Calculated properties

Formula  Symmetry  Case  measured  Theory  Remark  Result
barium strontium magnesium oxide (Ba₂SrMg₃O₆)  C2  -  -  HSE06  -  isotropic shear modulus μ (Hill approximation) 43.22 GPa; VRH Young's modulus 111.4 GPa; excess enthalpy over a mechanical mixture of P3121 BaMgO₂ and P3121 SrMgO₂ 3.880 meV atom⁻¹; polycrystalline Poisson's ratio ν (Hill average) 0.288; longitudinal sound speed in the polycrystalline material 5.683 km s⁻¹; vt (polycrystal) 3.099 km s⁻¹
Co-Fe-Al compound Co₂FeAl  Fm3̄m  Cu atom occupying an Al lattice site (CuAl), 1 in every 8 substituted  -  PBEsol  -  cell parameter a 5.613 Å; doped-site bond distance d_avg, averaged over the 8 nearest neighbours 2.444 Å; ΔV_atom/V_atom -0.738 %
CeRu4Sn6  I-42m  -  -  N12  -  atomic volume 21 Å³ per atom
vanadium iridium carbide (V₂IrC)  -  (112̄0)-oriented film, slab thickness of about 7 Å, indexed in the ordered cell, Ir atoms nearest the surface replaced with Co  -  PBEsol  -  mean NN distance 2.073 Å; geometric thickness (center to center of the outermost atoms) 5.807 Å; first-neighbor distance from a substitutional site to the film's host atoms 2.342 Å
CsCl-type KF  -  -  KF (Fm-3m): formation enthalpy = -568.7 kJ/mol, or -2.947 eV/atom (298 K, thermochemical table)  PBEsol  -  formation enthalpy -2.6 eV atom⁻¹
wolframite-type MgMoO₄  -  Ge atom occupying an O lattice site (GeO) (next to 1 Mg and 2 Mo), 1 in every 16 substituted  -  vdW-DF-cx  doubtful: it includes the strain energy of another functional's geometry  ΔE_sub 6.8 eV
cesium manganese telluride (CsMnTe₂)  P1̄  Pb atom occupying a Mn lattice site (PbMn), 1 in every 8 substituted  -  r2SCAN  -  ΔE_sub 1.1 eV
Ta2NbWRu2  Cmmm  (100) surface, 6.7 Å film  -  WC  -  mean density of states in a window of roughly ±0.2 eV centred on EF 0.858 states/eV per atom